Computed values

rVV10 gives CS14 (space group R-3m, rhombohedral) a calculated band gap of 2.0 eV. HSE06 gives SnHg3Se4 (space group I-42m) (-1% uniaxial strain along [100]) a calculated smallest direct gap of 1.619 eV, an energy relative to the unstrained cell of 0.174 meV/atom and a uniaxial stress, positive in tension of -0.175 GPa. PET-MAD-S 1.6 (machine-learned potential) gives In5As2Sb3 (space group R3m, rhombohedral) a shear modulus (Hill average) of 21.30 GPa, a Young's modulus (Hill average) of 55.58 GPa, an elastic constant C11 of 80.00 GPa, an elastic constant C12 of 32.15 GPa, an elastic constant C13 of 29.09 GPa and an elastic constant C33 of 87.11 GPa. PET-OMAD-S (machine-learned potential) predicts that Pb4SnSe3Te2 (space group I4mm) (+2% biaxial strain in the (001) plane) has a volume of 31 Å³ per atom. HSE06 gives RbGaAsH (space group P6_3mc, hexagonal) a bulk modulus of 35 GPa. HISS predicts that Co4ZnIn3 (space group P4/mmm) (remark: without LO-TO splitting) has a highest zone-center phonon frequency of 231 cm⁻¹. GGA-PBEsol predicts that YMnFeGe2 (space group I-4m2, tetragonal) (-0.75% biaxial strain parallel to (001)) has a density of states within about 0.2 eV of the Fermi level of 0.534 states/eV per atom, a spin polarisation near the Fermi level of -23.53 %, a largest spin moment on one atom of 2.302 μB, a magnetocrystalline anisotropy (positive for an easy axis) of 0.098 meV/atom, a magnetocrystalline anisotropy per volume (positive for an easy axis) of 1.003 MJ/m³ and an orbital moment of the most magnetic element of 0.023 μB. HSEsol gives AgHg2GaS2Se2 (space group Cm, monoclinic) (with the lattice vectors of AgCd2GaS2Se2) a calculated smallest direct gap of 0.552 eV. r²SCAN predicts that TaOF2 (space group P4/mmm, tetragonal) has a density of states within about 0.2 eV of the Fermi level of 0.443 states/eV per atom, a mean Fermi velocity of 4.515 10⁵ m/s, a shear modulus (Hill average) of 46.82 GPa, a Young's modulus (Hill average) of 127.5 GPa, an elastic constant C11 of 331.5 GPa and an elastic constant C12 of 26.09 GPa. GGA-PBEsol predicts that Rh5Cu3 (space group Cmmm, orthorhombic) has an elastic Debye temperature of 407.3 K. GGA-PBEsol gives SnBi4S7 (space group Cm, monoclinic) (uniaxial strain ∥ [100]: -1.5%) (remark: doubtful: the gap is so narrow that the bands may be inverted) a hole mass (harmonic mean over directions) of 0.285 m_e. MN15-L predicts that Ag3P11 (space group Cm, monoclinic) has a median energy of the optical transitions of 4.554 eV. GGA-PBEsol predicts that Sc2Mn3Ga (space group R-3m, rhombohedral) (under 5 GPa pressure) has a calculated band gap of 0.0 eV. MACE-MPA-0+D3(BJ) (machine-learned potential) gives SiH4 (space group C2/c, monoclinic) (under 2 GPa pressure) (remark: doubtful: it relaxed to a cell whose proportions differ from the given one's by over 8%) a volume of 10 Å³ per atom. DD-RSH-CAM gives C6H8N2O2 (space group P2_1/c, monoclinic) (under 2 GPa pressure) a calculated band gap of 4.4 eV. rev-vdW-DF2 predicts that Hf2ZrSnS8 (space group P1, triclinic) (under 0.5 GPa pressure) has a hole mass (harmonic mean over directions) of 0.631 m_e. DD-RSH-CAM predicts that NaSrRhF6 (space group P312, trigonal) ((0001) biaxial strain, ε_∥ = +2.4%, ε_⊥ = 0) has a calculated smallest direct gap of 9.426 eV. r²SCAN gives CsRbLi2Br4 (space group Imm2, orthorhombic) a mean electron effective mass of 0.39 electron masses. GGA-PBEsol predicts that K5AuAs2 (space group R-3m) (remark: without LO-TO splitting) has a highest zone-center phonon frequency of 197 cm⁻¹. SevenNet-0+D3(BJ) (machine-learned potential) gives C10H10F6IN2P (space group C2/m, monoclinic) a lowest optical phonon at the zone centre (negative if imaginary) of -61.92 cm⁻¹. In the lab, unstrained GaAs (F-43m) shows a volume of 22.59 Å³/atom (diffraction). HSE06 predicts that SC16 GaAs (uniaxial strain ∥ [110]: +2%) has a volume of 21 Å³ per atom. r²SCANh gives MgHg3Se2Te2 (space group Cmm2, orthorhombic) a calculated band gap of 0.7 eV. GGA-PBEsol predicts that RbLiHfF6 (space group P312) has a calculated smallest direct gap of 7.462 eV. r²SCAN gives HfTi3Sn2 (space group P-3m1) (remark: doubtful: the average over energy may be far from the value at the Fermi level itself, and can even change the other way) a density of states within about 0.4 eV of the Fermi level of 0.757 states/eV per atom.